Simulation summary

Bi4Se3S3 in Pmc21; r2SCAN+rVV10; V/N 26.6 Å³ per atom
Re$_8$CuAl$_5$ in P4/mmm, no. 123; r2SCAN; V/N 14.0 Å³ per atom
NaCdSb in Pbca, no. 61; r2SCAN; V/N 26.7 Å³ per atom
CdGa2GeSb4 in I-4; r2SCAN+rVV10; V/N 29.8 Å³ per atom
SrRu$_2$H$_6$ in Pnma, no. 62; HSE06; V/N 8.8 Å³ per atom
Mg$_5$Al$_6$O$_{14}$ in P$\bar{1}$, no. 2; r2SCAN; V/N 9.3 Å³ per atom
tetragonal AgInS$_2$; r2SCAN+rVV10; V/N 24.2 Å³ per atom; vs lab value: volume 24.16 Å³/atom (diffraction)
sulvanite-type Cu$_3$TaS$_4$; r2SCAN; V/N 20.7 Å³ per atom